Crystal, Space group, System, Method, Result, measured
CsGeSbI6, P312, at 4 GPa, HSE06, lattice constant a 7.572 Å; lattice constant c 7.206 Å; density 5.053 g/cm³; mean distance to the nearest neighbour 2.986 Å; shortest distance from Sb to its first shell of neighbours 2.960 Å; longest distance from Sb to its first shell of neighbours 2.960 Å, -
indium aluminum sulfide (InAlS2), Cm, -, rVV10, lattice constant a 6.159 Å; lattice constant b 12.13 Å; lattice constant c 6.150 Å; density 3.406 g/cm³; mean distance to the nearest neighbour 2.436 Å; β of the conventional cell 119.1 °, -
SrW2O6, C2/m, -0.5% biaxial strain in the (001) plane, HSE06, lattice constant a 5.047 Å; lattice constant b 8.759 Å; lattice constant c 5.674 Å; density 7.317 g/cm³; mean distance to the nearest neighbour 1.958 Å; shortest distance from O to its first shell of neighbours 1.868 Å, -
beryllium zinc telluride (BeZn3Te4), P-43m, +0.75% biaxial strain in the (111) plane, r2SCAN, lattice constant a 6.023 Å; density 5.439 g/cm³; mean distance to the nearest neighbour 2.549 Å; shortest distance from Zn to its first shell of neighbours 2.640 Å; longest distance from Zn to its first shell of neighbours 2.650 Å; strain normal to the (111) plane -0.401 %, -
sodium indium gallium telluride (Na2InGaTe4), I-42m, -, HSE06, lattice constant a 6.236 Å; lattice constant c 14.93 Å; density 4.239 g/cm³; mean distance to the nearest neighbour 2.768 Å, -
Ti4C2AsSe, P-6m2, -, r2SCAN, lattice constant a 3.239 Å; lattice constant c 11.75 Å; density 5.747 g/cm³; mean distance to the nearest neighbour 2.284 Å, -
Ga2Al3P3As2, Imm2, -, r2SCAN, lattice constant a 3.924 Å; lattice constant b 19.62 Å; lattice constant c 5.548 Å; density 3.603 g/cm³; mean distance to the nearest neighbour 2.383 Å; shortest distance from Al to its first shell of neighbours 2.374 Å, -
NaAgCdSiS2Se2, P1, -, r2SCAN, lattice constant a 5.597 Å; lattice constant b 5.675 Å; lattice constant c 7.207 Å; density 4.155 g/cm³; mean distance to the nearest neighbour 2.346 Å, -
AlB2N3, Imm2, -, r2SCAN, lattice constant a 2.724 Å; lattice constant b 8.176 Å; lattice constant c 3.914 Å; density 3.452 g/cm³; mean distance to the nearest neighbour 1.615 Å; shortest distance from Al to its first shell of neighbours 1.818 Å, -
AgBSe2, I-42d, -, HSE06, lattice constant a 5.774 Å; lattice constant c 9.154 Å; density 6.021 g/cm³; mean distance to the nearest neighbour 2.226 Å; mean distance from Se to its 2 nearest neighbours 2.082 Å, -
Ge5Si, P3m1, +0.8% uniaxial strain along [0001], r2SCAN, lattice constant a 3.977 Å; lattice constant c 9.822 Å; density 4.829 g/cm³; mean distance to the nearest neighbour 2.431 Å; shortest distance from Ge to its first shell of neighbours 2.411 Å; longest distance from Ge to its first shell of neighbours 2.473 Å, -
Pb3ZnSTe2Se, Pm, -1.2% uniaxial strain along [001], HSE06, lattice constant a 7.610 Å; lattice constant b 4.387 Å; lattice constant c 7.654 Å; density 6.991 g/cm³; mean distance to the nearest neighbour 2.703 Å; shortest distance from S to its first shell of neighbours 2.769 Å, -
indium aluminum nitride (In4AlN5), R3m, -, r2SCAN, lattice constant a 3.442 Å; lattice constant c 42.52 Å; density 6.352 g/cm³; mean distance to the nearest neighbour 2.074 Å; shortest distance from N to its first shell of neighbours 1.861 Å; longest distance from N to its first shell of neighbours 2.190 Å, -
Ca2PdAu, Immm, -, r2SCAN, lattice constant a 5.020 Å; lattice constant b 5.033 Å; lattice constant c 7.140 Å; density 7.061 g/cm³; mean distance to the nearest neighbour 3.080 Å; mean distance from Pd to its 8 nearest neighbours 3.083 Å, -
In2AsSb, Cm, -, r2SCAN, lattice constant a 14.84 Å; lattice constant b 4.479 Å; lattice constant c 7.763 Å; density 5.575 g/cm³; mean distance to the nearest neighbour 2.696 Å; β of the conventional cell 100.1 °, -
Ba2SrAs2, P-3m1, -, r2SCAN, lattice constant a 5.460 Å; lattice constant c 7.090 Å; density 4.647 g/cm³; mean distance to the nearest neighbour 3.277 Å, -
lead manganese iodide (PbMn2I6), C2/m, -, r2SCAN+rVV10, lattice constant a 18.31 Å; lattice constant b 4.231 Å; lattice constant c 8.749 Å; density 5.405 g/cm³; mean distance to the nearest neighbour 2.941 Å; β of the conventional cell 102.0 °, -
cadmium tin arsenide (CdSnAs2), P-4m2, -, r2SCAN, lattice constant a 4.276 Å; lattice constant c 6.203 Å; density 5.577 g/cm³; mean distance to the nearest neighbour 2.639 Å, "CdSnAs2 (chalcopyrite, I-42d): density = 5.72 g/cm³"
SrMgAgSn2 intermetallic, F222, -, PBEsol, lattice constant a 6.485 Å; lattice constant b 6.498 Å; lattice constant c 12.22 Å; density 5.896 g/cm³; mean distance to the nearest neighbour 2.962 Å; mean distance from Ag to its 4 nearest neighbours 2.827 Å, -
Ga3AlPAs3, Pmm2, +1.5% biaxial strain in the (001) plane, r2SCAN, lattice constant a 4.033 Å; lattice constant b 8.069 Å; lattice constant c 5.535 Å; density 4.535 g/cm³; mean distance to the nearest neighbour 2.426 Å; shortest distance from Al to its first shell of neighbours 2.404 Å, -
thortveitite-type Sc2Ge2O7, -, -3% biaxial strain in the (100) plane, r2SCAN, lattice constant a 6.721 Å; lattice constant b 8.440 Å; lattice constant c 4.773 Å; density 4.341 g/cm³; mean distance to the nearest neighbour 1.796 Å; shortest distance from Sc to its first shell of neighbours 2.079 Å, -
hafnium vanadium oxide (HfV2O4), I41/amd, -, r2SCAN, lattice constant a 6.604 Å; lattice constant c 6.639 Å; density 7.901 g/cm³; mean distance to the nearest neighbour 2.090 Å, -
D022 VPt3, I4/mmm, -, r2SCAN, lattice constant a 3.861 Å; lattice constant c 7.904 Å; density 17.93 g/cm³; mean distance to the nearest neighbour 2.730 Å; shortest distance from Pt to its first shell of neighbours 2.730 Å; longest distance from Pt to its first shell of neighbours 2.762 Å, "a = 3.846, c = 7.796 Å"
rubidium lead cadmium selenide (Rb2PbCd2Se4), C2/m, +2% uniaxial strain along [010], r2SCAN, lattice constant a 16.55 Å; lattice constant b 4.491 Å; lattice constant c 8.186 Å; density 5.316 g/cm³; mean distance to the nearest neighbour 2.890 Å; shortest distance from Cd to its first shell of neighbours 2.583 Å, -
MgIn2 intermetallic, Cmmm, -, r2SCAN, lattice constant a 4.573 Å; lattice constant b 13.86 Å; lattice constant c 4.502 Å; density 5.910 g/cm³; mean distance to the nearest neighbour 3.183 Å, -
tetragonal GeP, I4mm, -, r2SCAN, lattice constant a 3.539 Å; lattice constant c 5.698 Å; density 4.820 g/cm³; mean distance to the nearest neighbour 2.377 Å; mean distance from P to its 5 nearest neighbours 2.513 Å, "a = 3.544, c = 5.581 Å (powder, X-ray diffraction), density = 4.9 g/cm³ (tetragonal high-pressure phase (distorted NaCl), quenched, X-ray density)"
AgCuZn2, P4/mmm, -, r2SCAN, lattice constant a 2.964 Å; lattice constant c 6.357 Å; density 8.987 g/cm³; mean distance to the nearest neighbour 2.580 Å, -
LaAlGe2, P-3m1, -, PBEsol, lattice constant a 4.293 Å; lattice constant c 11.23 Å; density 5.766 g/cm³; mean distance to the nearest neighbour 2.689 Å, -
HfIr4Al3, P4/mmm, -, PBEsol, lattice constant a 4.163 Å; lattice constant c 6.644 Å; density 14.83 g/cm³; mean distance to the nearest neighbour 2.632 Å, -
barium phosphide (Ba5P4), Cmce, -, r2SCAN, lattice constant a 16.63 Å; lattice constant b 8.396 Å; lattice constant c 8.482 Å; density 4.547 g/cm³; mean distance to the nearest neighbour 3.021 Å; mean distance from P to its nearest neighbour 2.759 Å, "a = 16.521, b = 8.342, c = 8.422 Å (on the paper's own axes)"
K2HgSiSe4, I-42m, -, r2SCAN, lattice constant a 8.028 Å; lattice constant c 6.858 Å; density 4.679 g/cm³; mean distance to the nearest neighbour 2.612 Å; shortest distance from K to its first shell of neighbours 3.330 Å; longest distance from K to its first shell of neighbours 4.014 Å, -
zirconium titanium oxide (ZrTi2O6), Cm, at 10 GPa, r2SCAN, lattice constant a 9.679 Å; lattice constant b 3.596 Å; lattice constant c 6.521 Å; density 4.755 g/cm³; mean distance to the nearest neighbour 1.865 Å; shortest distance from Zr to its first shell of neighbours 2.034 Å, "ZrTi2O6 (srilankite, Pbcn) at ambient pressure: density = 4.77 g/cm³"